Computed values

With r²SCAN, we obtain for cubic intermetallic TbGa₃ in Pm-3m, no. 221 (remark: 4f moments left out) a magnetic moment per atom of 0.00 μ_B/atom. Calculations on hexagonal thallium(I) telluride in P6₃/mmc, no. 194 with r2SCAN+rVV10 yield a magnetic moment per atom of 0.00 μ_B/atom. With r²SCAN, we obtain for monoclinic CaLaAgHgO₄ in P2/c, no. 13 a magnetic moment per atom of 0.00 μ_B/atom. Calculations on orthorhombic Cs₂SrSiO₄ in Pca2₁, no. 29 with r²SCAN yield a magnetic moment per atom of 0.00 μ_B/atom. Calculations on hexagonal strontium rhodium arsenide (SrRh₆As₄) in P-6m2, no. 187 with LDA yield a magnetic moment per atom of 0.00 μ_B/atom. Calculations on GaVO4 in P3121 with r²SCAN yield a magnetic moment per atom of 0.00 μ_B/atom. Calculations on monoclinic Al₂Si₂O₇ in C2/c, no. 15 with HSE06 yield a magnetic moment per atom of 0.00 μ_B/atom. With r²SCAN, we obtain for tetragonal barium orthostannate in P4/mmm, no. 123 a magnetic moment per atom of 0.00 μ_B/atom. With r²SCAN, we obtain for tetragonal intermetallic W₂Ir in P4₂/mnm, no. 136 a magnetic moment per atom of 0.00 μ_B/atom. With r²SCAN, we obtain for Pb2Sc4HfO12 in P1 a magnetic moment per atom of 0.00 μ_B/atom. Calculations on monoclinic IrPt₄Cu₇Au₂Ga₂ in P2/m, no. 10 with r²SCAN yield a magnetic moment per atom of 0.00 μ_B/atom. Calculations on orthorhombic tungsten disilicide in Cccm, no. 66 with r²SCAN yield a magnetic moment per atom of 0.00 μ_B/atom. Calculations on tetragonal intermetallic Cu₂In₃ in I4/mmm, no. 139 with r2SCAN+rVV10 yield a magnetic moment per atom of 0.00 μ_B/atom. With r²SCAN, we obtain for monoclinic strontium oxide (Sr₁₂O₁₁) in P2/m, no. 10 a magnetic moment per atom of 0.00 μ_B/atom. Calculations on tetragonal silica in I4/m, no. 87 with r²SCAN yield a magnetic moment per atom of 0.00 μ_B/atom. Calculations on trigonal TlIn₂(BO₃)₃ in P-3c1, no. 165 with r2SCAN+rVV10 yield a magnetic moment per atom of 0.00 μ_B/atom. Calculations on orthorhombic intermetallic Pd₅Zn₂₁ in Fmm2, no. 42 with r²SCAN yield a magnetic moment per atom of 0.00 μ_B/atom. With r2SCAN+rVV10, we obtain for hexagonal In₄AsP₃ in P6₃mc, no. 186 a magnetic moment per atom of 0.00 μ_B/atom. Calculations on Pd8Zn2Se in P4/mmm with r²SCAN yield a magnetic moment per atom of 0.00 μ_B/atom. With r²SCAN, we obtain for Al12O17 in R3m a magnetic moment per atom of 0.00 μ_B/atom. Calculations on BaZrSn in P4/nmm with r2SCAN+rVV10 yield a magnetic moment per atom of 0.00 μ_B/atom. With r²SCAN, we obtain for Lu2Zr11C12 in R-3m a magnetic moment per atom of 0.00 μ_B/atom. Calculations on inverse Heusler Fe₂NiSi with r²SCAN yield a magnetic moment per atom of 1.36 μ_B/atom. Measurements on it find a saturation moment per atom of 1.025 μB (inverse Heusler, Hg2CuTi type, SQUID magnetometry). With r²SCAN, we obtain for Mg4Hf2C in P-3m1 a magnetic moment per atom of 0.00 μ_B/atom. With HSE06, we obtain for orthorhombic K₂H(NH₂) in Pnna, no. 52 a magnetic moment per atom of 0.00 μ_B/atom. With PBEsol, we obtain for hexagonal intermetallic CaRe₉Ru₅₀ in P-62m, no. 189 a magnetic moment per atom of 0.00 μ_B/atom. Calculations on orthorhombic Cu₃PdSi₄O₁₂ in Pmma, no. 51 with r2SCAN+U+rVV10 yield a magnetic moment per atom of 0.00 μ_B/atom. Calculations on monoclinic thallium copper scandium sulfide (Tl₅Cu₄Sc₁₀S₂₀) in P2/m, no. 10 with r2SCAN+rVV10 yield a magnetic moment per atom of 0.00 μ_B/atom. With r2SCAN+U, we obtain for triclinic Ba₄Fe₃Ti(SO₄)₈ in P-1, no. 2 (remark: the magnetic order is undecided) a magnetic moment per atom of 0.21 μ_B/atom. Calculations on monoclinic titanium tin oxide (TiSn₃O₈) in P2/c, no. 13 with r2SCAN+rVV10 yield a magnetic moment per atom of 0.00 μ_B/atom. Calculations on tetragonal BaNbCN in P4/nmm, no. 129 with r²SCAN yield a magnetic moment per atom of 0.00 μ_B/atom. With r²SCAN, we obtain for triclinic Ba₃Nb₂O₇(O₂) in P1, no. 1 a magnetic moment per atom of 0.00 μ_B/atom.